Calculated properties

## lutetium scandate (LuScO₃) (#160)
MACE-MPA-0 (machine-learned potential) results
ΔH_f: -3.71 eV per atom

## ordered Ba₀.₅Ca₀.₅PbO₃ (#123)
DFT (PBEsol) results
ΔH_f: -1.66 eV per atom

## AlGa₂In₃Sb₆ (#8)
DFT (r2SCAN) results
ΔH_f: -0.22 eV per atom

## Al2PBr (Cm)
MACE-MPA-0 (machine-learned potential) results
remark: doubtful: it includes the strain energy of another functional's geometry
ΔH_f: -0.42 eV per atom

## Fe₃SSe₂ (#194)
MACE-MPA-0 (machine-learned potential) results
remark: doubtful: it relaxed to a cell whose proportions differ from the given one's by over 8%
ΔH_f: -0.07 eV per atom

## gamma-silicon nitride (#227)
vdW-DF-cx results
ΔH_f: -1.30 eV per atom
expt.: formation enthalpy -776 kJ/mol (powder, oxide melt drop solution calorimetry)

## Fe₂PCl (#115)
DFT (PBE) results
ΔH_f: 0.10 eV per atom

## GdLaSi4 (I-4m2)
MACE-MPA-0 (machine-learned potential) results
ΔH_f: -0.63 eV per atom

## VCuBr2F (P2/m)
DFT (PBEsol) results
ΔH_f: -0.92 eV per atom

## SnPbBa₂F₈ (#99)
SevenNet-l3i5+D3(BJ) (machine-learned potential) results
ΔH_f: -3.17 eV per atom

## NbAlP₂Cl₂ (#10)
PBE+D3(BJ) results
ΔH_f: -0.47 eV per atom

## Mo₄Ti₈CN₃ (#164)
WC results
remark: doubtful: it includes the strain energy of another functional's geometry
ΔH_f: -0.91 eV per atom